Computed values

orthorhombic CaRhF₇ (No. 74); r²SCAN (remark: the magnetic order is undecided); highest magnetic moment on any atom 0.97 Bohr magnetons; magnetic polarization J 0.15 T; ferromagnetic stabilization energy relative to the lowest competing magnetic order 0.0 meV per magnetic atom
Ni(OH)3·H2O (Pc); r²SCAN; highest magnetic moment on any atom 0.91 Bohr magnetons; magnetic polarization J 0.18 T; ferromagnetic stabilization energy relative to the lowest competing magnetic order 1 meV per magnetic atom
triclinic Pa₃Mn₂ (No. 2); r²SCAN; highest magnetic moment on any atom 2.81 Bohr magnetons; magnetic polarization J 0.15 T; absolute spin polarisation at the Fermi level 10 %
tetragonal MnIn₃P₄ (No. 121); r²SCAN; highest magnetic moment on any atom 3.74 Bohr magnetons; magnetic polarization J 0.24 T; absolute spin polarisation at the Fermi level 100 %; ferromagnetic stabilization energy relative to the lowest competing magnetic order 53 meV per magnetic atom
orthorhombic MnCoSi (No. 62); r²SCAN; highest magnetic moment on any atom 3.36 Bohr magnetons; magnetic polarization J 1.28 T; absolute spin polarisation at the Fermi level 1 %; ferromagnetic stabilization energy relative to the lowest competing magnetic order 78 meV per magnetic atom [measured: ordered moment 2.6 μB (for Mn, 4.2 K, neutron diffraction)]
K2MnSe2 (Ibam); r²SCAN; highest magnetic moment on any atom 4.18 Bohr magnetons; magnetic polarization J 0.00 T; ferromagnetic stabilization energy relative to the lowest competing magnetic order -159 meV per magnetic atom
trigonal VTcBr₆ (No. 162); r2SCAN+U+rVV10; highest magnetic moment on any atom 2.57 Bohr magnetons; magnetic polarization J 0.30 T
orthorhombic Mo₂SiO₄ (No. 70); r2SCAN+U; highest magnetic moment on any atom 2.10 Bohr magnetons; magnetic polarization J 0.00 T
CdReF6 (R-3); r²SCAN; highest magnetic moment on any atom 1.49 Bohr magnetons; magnetic polarization J 0.00 T; ferromagnetic stabilization energy relative to the lowest competing magnetic order -0.7 meV per magnetic atom
tetragonal Cs₃Hg₄F₁₃ (No. 139); r²SCAN (remark: the magnetic order is undecided); highest magnetic moment on any atom 0.27 Bohr magnetons; magnetic polarization J 0.07 T; absolute spin polarisation at the Fermi level 35 %; ferromagnetic stabilization energy relative to the lowest competing magnetic order 0.0 meV per magnetic atom
quaternary Heusler MnCoNiSn; GGA-PBE; highest magnetic moment on any atom 3.44 Bohr magnetons; magnetic polarization J 1.09 T; absolute spin polarisation at the Fermi level 54 %; ferromagnetic stabilization energy relative to the lowest competing magnetic order 52 meV per magnetic atom [measured: saturation moment per atom 1.2 μB (5 K, magnetisation isotherm to 50 kOe)]
cubic Cs₂TlFeF₆ (No. 225); r2SCAN+rVV10; highest magnetic moment on any atom 4.01 Bohr magnetons; magnetic polarization J 0.00 T; ferromagnetic stabilization energy relative to the lowest competing magnetic order -6 meV per magnetic atom
rhombohedral CsMnSiO₄ (No. 166); r2SCAN+U (remark: the magnetic order is undecided); highest magnetic moment on any atom 3.33 Bohr magnetons; magnetic polarization J 0.36 T; absolute spin polarisation at the Fermi level 100 %; ferromagnetic stabilization energy relative to the lowest competing magnetic order 0.0 meV per magnetic atom
cubic Fe₈Co₃Pd₅ (No. 221); r²SCAN; highest magnetic moment on any atom 3.27 Bohr magnetons; magnetic polarization J 1.83 T; absolute spin polarisation at the Fermi level 77 %; ferromagnetic stabilization energy relative to the lowest competing magnetic order 62.6 meV per magnetic atom
rhombohedral RbMn₂AlO₆ (No. 148); r2SCAN+rVV10 (remark: the magnetic order is undecided); highest magnetic moment on any atom 2.54 Bohr magnetons; magnetic polarization J 0.50 T; ferromagnetic stabilization energy relative to the lowest competing magnetic order 0.0 meV per magnetic atom
orthorhombic LaNi₄Pd (No. 65); GGA-PBE; highest magnetic moment on any atom 0.39 Bohr magnetons; magnetic polarization J 0.16 T; absolute spin polarisation at the Fermi level 49 %; ferromagnetic stabilization energy relative to the lowest competing magnetic order 6 meV per magnetic atom